Computed values

1. Zn6ScMg2 (P6/mmm): HSE06 hybrid DFT density of states within about 0.2 eV of the Fermi level 0.414 states/eV per atom
2. Fe3Mn2 (Fmmm): mBEEF density of states within about 0.2 eV of the Fermi level 0.811 states/eV per atom, spin polarisation near the Fermi level 36.58 %, largest spin moment on one atom 2.457 μB
3. MoV2Te6 (C2/m), -2.25% [010] uniaxial strain: rVV10 (remark: without LO-TO splitting) highest zone-center phonon 302 cm-1
4. ordered TiSe1.5Te0.5 (P-6m2): DFT-LDA (remark: doubtful: it includes the strain energy of another functional's geometry) formation energy -0.9 eV/atom
5. Zn2ZrAg (Amm2): DFT (PBEsol) Poisson's ratio (Hill average) 0.321, longitudinal speed of sound in a polycrystal 4.512 km/s, transverse speed of sound in a polycrystal 2.318 km/s, elastic Debye temperature 303.2 K
6. RuScCa2O6 (Fm-3m): MACE-MPA-0 (machine-learned potential) (remark: not the ground state) lowest optical phonon at the zone centre (negative if imaginary) -215.7 cm⁻¹
7. SrLuCo4Ge4 (Cmmm): HSE06 hybrid DFT bulk modulus 121 GPa
8. ordered Mg0.25Cd0.75Se0.25Te0.75 (P3m1), -0.75% [11-20] uniaxial strain: DFT (PBEsol) calculated band gap 0.5 eV
9. Co5Zr (F-43m): r²SCAN+rVV10 volume 13 Å³/atom
10. BaLa2Cu (P4mm), on the lattice of BaLa2Ag: r2SCAN meta-GGA resistivity times mean free path, ρλ (in the basal plane) 14.96 10⁻¹⁶ Ω m², resistivity times mean free path, ρλ (along c) 19.82 10⁻¹⁶ Ω m²
11. Al3AgNiPt (P4mm): HSE06 hybrid DFT volume 14 Å³/atom
12. K2HfTeO6 (Fm-3m): SevenNet-l3i5 (machine-learned potential) longitudinal speed of sound in a polycrystal 6.978 km/s, transverse speed of sound in a polycrystal 4.174 km/s, elastic Debye temperature 582.1 K
13. CaRb2I3Cl (Immm): DFT-LDA electron effective mass 0.31 m_e
14. Al3AgCu2S6 (C2): r²SCAN+D3(BJ)-ATM (remark: doubtful: it includes the strain energy of another functional's geometry) formation energy -1.0 eV/atom
15. Zr3SSe5 (P3m1), (0001) plane strained biaxially by +2%: r²SCAN+D3(BJ) lattice constant a 3.844 Å, lattice constant c 18.18 Å, density 5.002 g/cm³, mean distance to the nearest neighbour 2.677 Å, shortest distance from Zr to its first shell of neighbours 2.586 Å, longest distance from Zr to its first shell of neighbours 2.717 Å
16. NiSi (Pmmn), shear strain of +4.5% between the [010] and [100] directions: BEEF-vdW (remark: without LO-TO splitting) highest zone-center phonon 403 cm-1 [experiment: NiSi (Pnma): highest zone-centre phonon 398 cm⁻¹ (film, Raman scattering at room temperature)]
17. Na2CsSb (R-3m): DFT (PBEsol) lowest optical phonon at the zone centre (negative if imaginary) 34.13 cm⁻¹
18. beta-GaSe (P6_3/mmc), at p = 0.5 GPa: DSH calculated smallest direct gap 2.254 eV [experiment: GaSe (P63/mmc) at ambient pressure: smallest direct gap 1.97 eV (powder, diffuse reflectance)]
19. ZnCuAuAg (Pmmm): DFT (PBEsol) volume 15 Å³/atom
20. Ni2YSi2 (I4/mmm), (110) plane strained biaxially by -1%: HSE06 hybrid DFT lowest optical phonon at the zone centre (negative if imaginary) 124.4 cm⁻¹
21. PtZnIn2 (P63/mmc): HSE06 hybrid DFT calculated band gap 0.0 eV
22. TaNi6Zn (P-6m2): HSE06 hybrid DFT density of states within about 0.2 eV of the Fermi level 0.230 states/eV per atom
23. FeSi-type RuGe, -0.5% [110] uniaxial strain: B3PW91 (remark: doubtful) calculated smallest direct gap 1.094 eV [experiment: unstrained RuGe (B20 cubic, P213): band gap 0.15 eV (ceramic, electrical resistivity)]
24. RuB (P-6m2), (10-10) plane strained biaxially by -1%: SCAN density of states within about 0.2 eV of the Fermi level 0.244 states/eV per atom, mean Fermi velocity 7.349 10⁵ m/s, energy relative to the unstrained cell 4.820 meV/atom, mean in-plane stress, positive in tension -7.837 GPa